In5RhCe (P4/mmm) | r²SCAN | formation energy: -0.57 eV/atom
perovskite MgKF3 (Pm-3m) | rVV10 | formation energy: -3.48 eV/atom
AlB2-type ScB2 | AM05 | formation energy: -0.88 eV/atom; vs experiment: formation enthalpy -307 kJ/mol (298 K, solute-solvent drop calorimetry)
WTe2 (Pmn21) | OFR2 | formation energy: -0.12 eV/atom; vs experiment: formation enthalpy -38 kJ/mol (single crystal, 298.15 K, fluorine combustion calorimetry)